Crystal	Space group	Case	Theory	Remark	Cell volume per atom [Å3/atom]	experiment
TiRhPdGa	F4̄3m	-	r2SCAN meta-GGA	-	15	-
Fe₇Pd₉	I4/mmm	-	HSE06 hybrid DFT	not the ground state	15	-
HfTiZr₂Se₂Te₆	P1	-	r²SCAN+D3(BJ)	-	29	-
Mg2GeO4	Fd-3m	-	SevenNet-0 (machine-learned potential)	-	10	volume 10.01 Å³/atom (diffraction)
WRu6Ti5	Cmmm	-	DFT (PBEsol)	-	14	-
HfZrAl₂N₄	R3m	-	PET-OMat-S (machine-learned potential)	-	10	-
Mg₃Nb₂O₈	C2/m	-3% axial strain in the [100] direction	r2SCAN meta-GGA	-	12	-
GdAsO4	I41/a	-	MACE-MPA-0 (machine-learned potential)	-	12	-